## LaAgZn (Imm2)
r²SCAN results
atomic volume: 23.3 Å³/atom

## Ni2La2Ca (P4/mbm, no. 127)
r²SCAN results
atomic volume: 25.0 Å³/atom

## Rh4LaBa2Sb3 (P-4m2, no. 115)
r²SCAN results
atomic volume: 24.1 Å³/atom

## Zn2FeCaH8 (P-3, no. 147)
r²SCAN results
atomic volume: 8.3 Å³/atom

## Pd7Ge2Sb (I4/mmm, no. 139)
r²SCAN results
atomic volume: 16.3 Å³/atom

## In4IrLa (Cmcm, no. 63)
r²SCAN results
atomic volume: 23.9 Å³/atom

## MoMgBaF7 (P21/c, no. 14)
r2SCAN+U results
atomic volume: 13.8 Å³/atom

## C4H16N10O6S (P-1, no. 2)
r2SCAN+rVV10 results
atomic volume: 8.6 Å³/atom
measured: volume 8.96 Å³/atom (120 K, diffraction)

## IrBa4Se (C2/m, no. 12)
r2SCAN+rVV10 results
atomic volume: 46.7 Å³/atom

## PtFeV2 (P4/mmm, no. 123)
r²SCAN results
atomic volume: 13.7 Å³/atom

## Ga3MgY (I-4m2, no. 119)
r²SCAN results
atomic volume: 19.7 Å³/atom

## CdIrLa (Cmcm, no. 63)
r²SCAN results
atomic volume: 24.1 Å³/atom